Crystal, Space group, System, Functional, Remark, Result, measured
BaMnSb2, I4/mmm, -, PBE+U, -, largest single-site spin moment (m_max) 4.387 μ_B, "ordered moment 3.95 μB (for Mn, at 4 K, by neutron diffraction, on a single crystal)"
Li3Al2Bi2, No. 12, biaxially strained by -0.8% in the (100) plane, DFT-PBEsol, -, length of lattice vector a 16.76 Å; lattice constant b 4.488 Å; lattice constant c 4.331 Å; density ρ 5.155 g/cm³; average nearest-neighbour interatomic distance 2.805 Å; distance from bismuth to the closest atom in its first coordination shell 2.771 Å, -
wurtzite AlN, No. 186, uniaxially strained by -1% along [0001], PBE+D2, without LO-TO splitting, ω_max(Γ) 731 1/cm, "AlN (F-43m): highest zone-centre phonon 646 cm⁻¹ (film, infrared spectroscopic ellipsometry)"
ScTaPd2Ge2, No. 160, same cell size and shape as ScTaPd2Sn2, BLYP, -, computed band gap E_g 0.55 eV, -
CaSrSn2O6, No. 38, -, rigid-ion Morse (force field), -, lowest zone-center optical phonon frequency (negative if imaginary) -29.95 1/cm, -
NbMo, No. 166, same cell size and shape as WMo, SCAN, -, DOS within ~0.2 eV of E_F 0.887 states/eV per atom, -
ordered PbS0.5Se0.5, No. 166, [1-100]–[0001] shear strain: +1.5%, DFT-PBE, -, total energy per atom referenced to zero strain 0.867 meV atom⁻¹; σ_shear 0.633 GPa, -
Co2Pt2SnSb, No. 160, -, PET-OMat-S (machine-learned potential), without LO-TO splitting, ω_max(Γ) 181 1/cm, -
BiFeO3, No. 161, biaxially strained by -0.5% in the (0001) plane, WC, not the ground state, computed band gap E_g 0.00 eV, -
CuSn3O4, Fmm2, -, PBE+D3(BJ), -, largest Cu–ligand distance in the first coordination shell 1.953 Å, -
ZnGeN2, No. 156, same cell size and shape as ZnSiN2, DFT-PBEsol, -, lowest zone-center optical phonon frequency (negative if imaginary) 103.7 1/cm, -
Ba2SrZr3O9, No. 123, -, SevenNet-l3i5+D3(BJ) (machine-learned potential), -, lowest zone-center optical phonon frequency (negative if imaginary) -46.90 1/cm, -